Formula  Space group  Case  Method  Calculated E_gap [eV]  measured
ordered Si₀.₅Ge₀.₅C  P4̄m2  (100) slab, H-passivated thin film, t = 4.7 Å  PBEsol  2.6  -
γ-gallium selenide  -  two-dimensional structure, layer count 3  r2SCAN+D4  1.8  GaSe (R3m): band gap 3.0 eV (film, doped, 2 layers, 77 K, Scanning tunnelling spectroscopy)
zirconium disulfide  P2₁/c  (010) slab, 12.7 Å thick film  PBE0@PBE  2.4  bulk ZrS2 (1T, P-3m1): band gap 1.68 eV
cesium iodide  -  (110)-oriented slab, ~10 Å thick, outermost Cs replaced by Tl  r2SCAN  2.1  -
beta-TaNO  -  (001) slab, 10.2 Å thick film  PBE0@PBE  3.8  bulk TaNO (P21/c): band gap 2.5 eV
Pt3Se4Te2  P3m1  sheet, 1 layer  PBE+D3(BJ)  0.0  -
Zn₂AsBr  R3m  -  r2SCAN+rVV10  0.0  -
Ge₂Sb₂Se₅  P3̄m1  two-dimensional structure, 1-layer slab  HSE06@PBE  0.9  -
MoSTe  Cm  two-dimensional structure, layer count 3  HSE06@PBE  1.3  -
zinc-blende cadmium sulfide  -  -  PBE0@PBE  2.8  band gap 2.42 eV (sphalerite, 298 K)
H₄MgCdO₄  C2/m  -  HSE06@PBE  4.2  -
Ru3Rh  Cmcm  -  PBEsol  0.0  -